DFT results

Q: What does DFT (r2SCAN) give for Er2OsAl3 (space group P63/mmc)?
A: The atomic volume is 18.6 Å³ per atom.

Task: estimate the DFT (r2SCAN) result for Y₂Te₄O₁₁ (space group C2/c, monoclinic).
Answer: atomic volume 14.6 Å³ per atom

Q: What does DFT (r2SCAN) give for Hf2N (space group P42/mnm)?
A: The atomic volume is 15.3 Å³ per atom.

Q: What does DFT (r2SCAN) give for Rh₂WTi₃ (space group P3̄m1, trigonal)?
A: The atomic volume is 14.9 Å³ per atom.

Task: estimate the HSEsol result for HgCd7Al8Sb8Te8 (space group P1).
Answer: atomic volume 31.0 Å³ per atom

Q: What does r²SCAN+rVV10 give for Pb₃BaO₄ (space group P3̄m1, trigonal)?
A: The atomic volume is 24.1 Å³ per atom.

Task: estimate the hybrid DFT (HSE06) result for Ta₃AgO₈ (space group Ibam, orthorhombic).
Answer: atomic volume 11.1 Å³ per atom

Q: What does r²SCAN+rVV10 give for Mn₂Y₂O₇ (space group Fd3̄m, cubic)?
A: The atomic volume is 10.9 Å³ per atom.
When Mn2Y2O7 (Fd-3m) is measured, the volume is 11.03 Å³/atom (diffraction).